Computed values

ordered Sn₀.₂Si₀.₈C (No. 156), (0001) in-plane biaxial strain of +0.75% by PBEsol => atomic volume 11.6 Å³/atom
ordered Ga₀.₅Al₀.₅As (No. 26) by PBEsol => atomic volume 23.0 Å³/atom
HfY₂GeO₇ (No. 8) by PBEsol => atomic volume 15.0 Å³/atom
Pb2SO5 (C2/m), -1% biaxial strain in the (001) plane by PET-OMAD-S (machine-learned potential) => atomic volume 15.4 Å³/atom [experiment: unstrained Pb2SO5 (C2/m): volume 15.61 Å³/atom (diffraction)]